First-principles data

We ran PBEsol on a neutral Ni-on-Si antisite (next to 1 Co and 3 Ni) in trigonal Co<sub>2</sub>NiSi<sub>6</sub> (P-3m1) (36-atom cell, from the pure elements) and found that its formation energy E<sub>f</sub> is 1.07 eV. When cubic strontium stannate is calculated with PBE, the cell volume per atom is 13.9 Å^3/atom. In the lab, SrSnO3 (Pnma) shows a volume of 13.07 Å³/atom (diffraction). When the (11-20) surface of hexagonal YTeCl (P6<sub>3</sub>mc) (8.5 Å film) is calculated with r²SCAN, the mean NN distance is 2.715 Å, the extent of the slab's atomic coordinates along the surface normal is 7.322 Å and the shortest nearest-neighbor distance is 2.602 Å. We ran PBEsol on the (110) surface of white tin (tin) (10.5 Å film) (remark: doubtful: it includes the strain energy of another functional's geometry) and found that its specific surface energy is 0.62 J m-2. In experiments on Sn (I41/amd), the mean surface energy is 0.68 J/m² (solid at melting point). When the (11-20) surface of rhombohedral PtCoOSe (R3m) (4.7 Å film) is calculated with MACE-MPA-0 (machine-learned potential), the specific surface energy is 0.34 J m-2. When Pt on the Ag site in tetragonal Ta<sub>2</sub>AgAl<sub>5</sub> (P4/mmm) (1 in 4) is calculated with PET-MAD-S 1.6 (machine-learned potential), the energy of substitution is -1.53 eV. We ran PBEsol on the (001) surface of cubic GaHg (P2<sub>1</sub>3) (11.4 Å film) (remark: doubtful: it includes the strain energy of another functional's geometry) and found that its specific surface energy is 0.25 J m-2. When the (11-20) surface of trigonal In<sub>2</sub>AlSb<sub>3</sub> (P3m1) (9.1 Å film) is calculated with r²SCAN, the CBM depth below vacuum is 3.84 eV. When rhombohedral InAlPAs (R3m) is calculated with PBE, the length of lattice vector a is 4.118 Å and the unit-cell parameter c is 20.34 Å. We ran PBEsol on the (100) surface of tetragonal YSc<sub>2</sub>InN<sub>4</sub> (I-4m2) (9.3 Å film) and found that its CBM depth below vacuum is 2.78 eV. We ran PBE on trigonal GaAl<sub>2</sub>N<sub>3</sub> (P3m1) and found that its calculated widest band gap in the vicinity of the Fermi level is 2.963 eV and its calculated E<sub>LUMO</sub> − E<sub>HOMO</sub> is 2.963 eV. Experiment gives GaAl2N3 (alloy, P63mc) a band gap of 4.87 eV (film, optical transmittance and reflectance). When monoclinic Sc<sub>3</sub>AlInN<sub>5</sub> (Cm) is calculated with TPSS (remark: doubtful: it includes the strain energy of another functional's geometry), the mixing energy relative to Sc<sub>3</sub>In<sub>2</sub>N<sub>5</sub> and Sc<sub>3</sub>Al<sub>2</sub>N<sub>5</sub> in the C2/m structure is 21.16 meV per atom. We ran r²SCAN on the (0001) surface of C40 niobium digermanide (6.8 Å film) and found that its calculated band gap is 0.00 eV. Measurements on bulk NbGe2 (P6222) find a band gap of 0 eV (a metal, no gap). When rhombohedral Hg<sub>2</sub>Zn<sub>3</sub>S<sub>4</sub>Se (R3m) is calculated with PET-MAD-S 1.6 (machine-learned potential), the lowest Γ-point phonon frequency excluding acoustic modes (imaginary reported as negative) is 19.69 cm-1. When As substituting for Se in Cd2Hg2SeTe3 (P3m1) (1 in 4) is calculated with PBE (remark: doubtful), the net magnetic moment of the simulation cell (spin only) is 0.341 μ_B and the largest atomic spin magnetic moment is 0.051 μ_B. When Mg on the Na site (site 1 of 3) in orthorhombic ordered NaCl<sub>0.75</sub>Br<sub>0.25</sub> (Immm) (under -0.75% of biaxial strain in the (100) plane, 25% Mg) is calculated with PBE, the length of lattice vector a is 5.738 Å, the unit-cell parameter b is 6.060 Å, the unit-cell parameter c is 11.45 Å, the average distance from the dopant site to its 6 nearest neighbors is 2.933 Å and the atomic volume change ΔΩ/Ω<sub>0</sub> is 3.867 %. When a neutral Pd-on-Pt antisite in tetragonal PtPdSi (I-4m2) (24-atom cell) is calculated with AM05, the density of states within about 0.4 eV of the Fermi energy is 0.424 states/eV per atom. When C on the N site (next to 3 Hf and 3 Zr) in monoclinic ordered Hf<sub>0.5</sub>Zr<sub>0.5</sub>N (C2/m) (25% C) is calculated with r²SCAN, the density of states within about 0.4 eV of the Fermi energy is 0.269 states/eV per atom. We ran LDA on monoclinic In<sub>2</sub>GaAl<sub>3</sub>Sb<sub>6</sub> (Cm) and found that its B<sub>0</sub> is 53 GPa. We ran SevenNet-l3i5 (machine-learned potential) on the (110) surface of rock-salt LiCl (Fm-3m) (7.2 Å film) and found that its specific surface energy is 0.28 J m-2. We ran PBEsol on monoclinic InAlO<sub>3</sub> (C2/m) (remark: doubtful) and found that its m<sub>h</sub>* (harmonic average over directions) is 3.935 m_e. We ran LDA on a two-dimensional (2D) nanosheet of trigonal bismuth telluroiodide (P3m1) (2 layers) and found that its CBM effective mass is 0.27 m_e. We ran PBE+D3(BJ) on a sheet of CuSb2GaSe5 (P3m1) (1 layer) and found that its energy of cleavage is 0.43 J m-2. We ran PBE on the (100) surface of orthorhombic CsAuO (Cmcm) (8.7 Å film) (remark: doubtful: it includes the strain energy of another functional's geometry) and found that its specific surface energy is 0.23 J m-2. When the (100) surface of InAl2P3 (Cmc21) (12.0 Å film) is calculated with PBE+D3(BJ) (remark: doubtful: it includes the strain energy of another functional's geometry), the specific surface energy is 1.01 J m-2. We ran PBEsol on the (110) surface of tetragonal InPbTe<sub>2</sub> (P4/mmm) (6.3 Å film) (remark: doubtful) and found that its density of states within about 0.2 eV of the Fermi energy is 0.336 states/eV per atom. We ran PBE on a neutral Ga vacancy defect (site 4 of 5) in triclinic InGa<sub>5</sub>As<sub>6</sub> (P1) (24-atom cell, from the pure elements) (remark: doubtful: it includes the strain energy of another functional's geometry) and found that its formation energy E<sub>f</sub> is 2.64 eV. When the (10-10) surface of wurtzite Si<sub>0.5</sub>Ge<sub>0.5</sub> (P6<sub>3</sub>mc) (10.1 Å film, hydrogen-capped) is calculated with HSE06@PBE, the calculated min. direct gap is 1.461 eV. We ran PBE on a film with its surfaces parallel to the (110) planes of TiNbRu<sub>2</sub> (about 9 Å thick) (remark: doubtful) and found that its density of states within about 0.2 eV of the Fermi energy is 0.768 states/eV per atom. We ran PBEsol on the (010) surface of monoclinic GST (Cm) (12.0 Å film) and found that its specific surface energy is 0.23 J m-2. When rhombohedral CdZnSnGeO<sub>6</sub> (R3) is calculated with PBE, the calculated band gap is 1.52 eV. When a film with its surfaces parallel to the (11-20) planes of zirconium diboride (about 8 Å thick, with Hf for the outermost Zr) is calculated with r²SCAN, the density of states within about 0.2 eV of the Fermi energy is 0.399 states/eV per atom.